DFT results

- orthorhombic ScBiO4 (space group Cmmm), (010) biaxial strain, ε = +0.5%: GW (G0W0 from HSE06) computed band gap 2.30 eV
- monoclinic C3H5AuFAs (space group P2_1/m): r2SCAN+D3(BJ) density 5.250 g/cm³, mean distance to the nearest neighbour 1.401 Å, lattice constant a 4.571 Å, lattice constant b 3.911 Å, lattice constant c 11.76 Å, β of the conventional cell 92.79 °
- orthorhombic ScAgAlSn (space group Pmmm): SevenNet-l3i5 (machine-learned potential) shear modulus (Hill average) 27.12 GPa, Young's modulus (Hill average) 72.82 GPa, Poisson's ratio (Hill average) 0.343, longitudinal speed of sound in a polycrystal 4.271 km/s, transverse speed of sound in a polycrystal 2.090 km/s, elastic Debye temperature 257.7 K
- hexagonal Ni2AgCu2In (space group P-6m2): DFT-LDA computed band gap 0.00 eV
- inverse perovskite LiSrH3: GGA-PBEsol static dielectric constant 14.6
- rhombohedral Nb4W2CoAg (space group R-3m), in the Nb4W2CoCu lattice: HSE06 hybrid DFT density of states within about 0.2 eV of the Fermi level 0.487 states/eV per atom, spin polarisation near the Fermi level 14.77 %, largest spin moment on one atom 1.909 μB
- Ti2Hf2O7 (space group C2/m): r2SCAN meta-GGA density 6.131 g/cm³, mean distance to the nearest neighbour 1.962 Å, lattice constant a 6.576 Å, lattice constant b 8.876 Å, lattice constant c 5.323 Å, β of the conventional cell 100.1 °
- hexagonal ZrSe2 (space group P6_3mc): r2SCAN meta-GGA computed band gap 0.77 eV [lab value: ZrSe2 (P-3m1): band gap = 1.18 eV]